According to r²SCAN, a H-on-O substitution (6-fold site) in A-type Y$_{2}$O$_{3}$ (P-3m1, #164) (3.7% H) has a lattice constant a of 3.665 Å, a lattice constant c of 5.855 Å, a mean distance from the doped site to its 6 nearest neighbours of 2.610 Å and a change in volume per atom of 0.652 %.
At the r²SCAN level, K$_{2}$YBiS$_{4}$ (P2/m, #10) shows a lattice constant a of 7.114 Å, a lattice constant b of 4.083 Å and a lattice constant c of 7.691 Å.
At the r²SCAN level, a La-on-Y substitution (site 2 of 4) in Y$_{4}$Sc$_{3}$InN$_{8}$ (Imm2, #44) (1 in 8) shows a lattice constant a of 4.787 Å, a lattice constant b of 4.782 Å, a lattice constant c of 19.03 Å, a mean distance from the doped site to its 6 nearest neighbours of 2.468 Å and a change in volume per atom of 2.537 %.
According to HSE06, a Sc-on-Ba substitution in tetragonal BaO$_{2}$ (I4/mmm, #139) (5% Sc) has a lattice constant a of 3.807 Å, a lattice constant c of 6.831 Å, a mean distance from the doped site to its 10 nearest neighbours of 2.540 Å and a change in volume per atom of -0.305 %.
At the r²SCAN level, TiIrZnGa (F-43m, #216) shows a lattice constant a of 6.123 Å.
According to r²SCAN+rVV10, a Nb-on-Pt substitution (site 5 of 5) in Pt$_{5}$Se$_{9}$Te (P1, #1) (1 in 10) has a lattice constant a of 3.738 Å, a lattice constant b of 6.720 Å, a lattice constant c of 13.89 Å, a mean distance from the doped site to its 6 nearest neighbours of 2.673 Å and a change in volume per atom of 3.830 %.
According to r²SCAN, CaWO$_{4}$ (C2/c, #15) has a lattice constant a of 7.436 Å, a lattice constant b of 11.36 Å and a lattice constant c of 5.257 Å.
According to r²SCAN, Sr substituting for Lu in LuCuO2 (P63/mmc) (1 in 8) has a lattice constant a of 3.462 Å, a lattice constant c of 11.43 Å, a mean distance from the doped site to its 6 nearest neighbours of 2.432 Å and a change in volume per atom of 2.446 %.
According to r²SCAN, Zn substituting for Al (next to 4 Co and 4 Ti) in TiTaCo2Al4 (P4mm) (6.25% Zn) has a lattice constant a of 3.834 Å, a lattice constant c of 7.809 Å, a mean distance from the doped site to its 8 nearest neighbours of 2.613 Å and a change in volume per atom of -0.223 %.
According to r²SCAN, W substituting for Mn (next to 3 Hf, 6 Mn and 3 Ti) in HfTi2Mn8Zn (P3m1) (12.5% W) has a lattice constant a of 4.814 Å, a lattice constant c of 7.848 Å, a mean distance from the doped site to its 12 nearest neighbours of 2.680 Å and a change in volume per atom of 4.870 %.
According to r²SCAN, an O-on-B substitution in Pt$_{3}$B (P6$_{3}$22, #182) (1 in 6) has a lattice constant a of 5.326 Å, a lattice constant c of 4.865 Å, a mean distance from the doped site to its 6 nearest neighbours of 2.350 Å and a change in volume per atom of 1.723 %.
At the r²SCAN+D3(BJ) level, As substituting for Se (site 3 of 3) in Mo4Se7S (R3m) (1 in 14) shows a lattice constant a of 6.604 Å, a lattice constant c of 18.92 Å, a mean distance from the doped site to its 3 nearest neighbours of 2.518 Å and a change in volume per atom of -1.611 %.
According to GGA-PBEsol, a Li-on-Co substitution in Co$_{2}$FeAl (Fm-3m, #225) (1 in 16) has a lattice constant a of 5.629 Å, a mean distance from the doped site to its 8 nearest neighbours of 2.445 Å and a change in volume per atom of 0.197 %.
At the r²SCAN level, a Co-on-Ni substitution (next to 11 Ni and 1 Ta) in TaNi$_{8}$ (I4/mmm, #139) (1 in 24) shows a lattice constant a of 7.531 Å, a lattice constant c of 3.545 Å, a mean distance from the doped site to its 12 nearest neighbours of 2.496 Å and a change in volume per atom of 0.158 %.
According to r²SCAN, a Zr-on-Ca substitution in CaTi$_{3}$Bi$_{4}$ (Fmmm, #69) (1 in 4) has a lattice constant a of 5.885 Å, a lattice constant b of 10.35 Å, a lattice constant c of 25.05 Å, a mean distance from the doped site to its 17 nearest neighbours of 3.595 Å and a change in volume per atom of -2.262 %.
According to r²SCAN, Ni$_{3}$N (P6$_{3}$22, #182) has a lattice constant a of 4.572 Å and a lattice constant c of 4.242 Å. When it is measured, a = 4.622, c = 4.306 Å.
At the GGA-PBEsol level, TaMnPd6 (P4/mmm) shows a lattice constant a of 3.890 Å and a lattice constant c of 7.760 Å.
According to r²SCAN, BaNiSb (P2$_{1}$3, #198) has a lattice constant a of 6.908 Å, a density of 6.402 g/cm³, a mean distance to the nearest neighbour of 2.718 Å and a shortest distance between two atoms of 2.484 Å.
At the r²SCAN level, a Co-on-Pd substitution in TiPd$_{2}$In (Fm-3m, #225) (1 in 16) shows a lattice constant a of 6.386 Å, a mean distance from the doped site to its 8 nearest neighbours of 2.725 Å and a change in volume per atom of -0.699 %.
At the r²SCAN level, Ti2Mo8Ge3Si3 (P1) shows a lattice constant a of 4.918 Å, a lattice constant b of 7.325 Å and a lattice constant c of 7.340 Å.
At the r²SCAN level, a Na-on-Cd substitution (site 2 of 3) in ScCd$_{3}$InO$_{6}$ (R3m, #160) (1 in 12) shows a lattice constant a of 3.486 Å, a lattice constant c of 45.76 Å, a mean distance from the doped site to its 4 nearest neighbours of 2.230 Å and a change in volume per atom of -0.269 %.
At the r²SCAN level, CoAg$_{2}$Cu (Pmm2, #25) shows a lattice constant a of 2.689 Å, a lattice constant b of 4.517 Å and a lattice constant c of 4.794 Å.
According to GGA-PBEsol, an Al-on-Pt substitution (11-fold site) in Pt$_{2}$Si (P-62m, #189) (5.56% Al) has a lattice constant a of 6.565 Å, a lattice constant c of 3.484 Å, a mean distance from the doped site to its 11 nearest neighbours of 2.756 Å and a change in volume per atom of 0.393 %.
At the r²SCAN level, La$_{2}$Ni$_{2}$In (P4/mbm, #127) shows a lattice constant a of 7.627 Å, a lattice constant c of 3.868 Å, a density of 7.528 g/cm³, a mean distance to the nearest neighbour of 2.799 Å and a shortest distance between two atoms of 2.535 Å. In the lab, it shows a = 7.645, c = 3.891 Å (tetragonal Mo2FeB2 type, single crystal, powder XRD).
At the r²SCAN level, In$_{2}$GaAsSb$_{2}$ (I-4m2, #119) shows a lattice constant a of 4.422 Å and a lattice constant c of 18.94 Å.
According to rVV10, a Cl-on-S substitution (3-fold site) in LiMn$_{3}$S$_{4}$F$_{2}$ (P-3m1, #164) (1 in 12) has a lattice constant a of 3.426 Å, a lattice constant c of 15.85 Å, a mean distance from the doped site to its 3 nearest neighbours of 2.503 Å and a change in volume per atom of 0.041 %.
According to r²SCAN, LaCoGa$_{6}$ (P4/mmm, #123) has a lattice constant a of 4.226 Å and a lattice constant c of 8.017 Å.
According to r²SCAN+D3(BJ), a Ca-on-Sb substitution (3-fold site) in orthorhombic Sb$_{2}$S$_{3}$ (1 in 16) has a lattice constant a of 11.41 Å, a lattice constant b of 3.839 Å, a lattice constant c of 11.06 Å, a mean distance from the doped site to its 3 nearest neighbours of 2.837 Å and a change in volume per atom of -1.527 %.
According to HSE06, Na$_{3}$Ca$_{2}$TaO$_{6}$ (Fddd, #70) has a lattice constant a of 6.586 Å, a lattice constant b of 9.493 Å and a lattice constant c of 19.61 Å. Experiment gives it a = 6.595, b = 9.493, c = 19.64 Å (298 K, diffraction, on the paper's own axes).
According to HSE06, Ge substituting for V (5-fold site) in LiV3O8 (P21/m) (1 in 12) has a lattice constant a of 6.747 Å, a lattice constant b of 3.553 Å, a lattice constant c of 11.81 Å, a mean distance from the doped site to its 5 nearest neighbours of 1.830 Å and a change in volume per atom of 0.143 %.
According to r²SCAN, a P-on-Se substitution (site 1 of 3) in Hg$_{5}$ZnS$_{3}$Se$_{3}$ (P3m1, #156) (1 in 9) has a lattice constant a of 4.186 Å, a lattice constant c of 20.83 Å, a mean distance from the doped site to its 4 nearest neighbours of 2.447 Å and a change in volume per atom of -1.031 %.
At the r²SCAN level, Sn5Ge5Si6 (Cm) shows a lattice constant a of 28.05 Å, a lattice constant b of 4.127 Å, a lattice constant c of 7.205 Å and a β of the conventional cell of 104.6 °.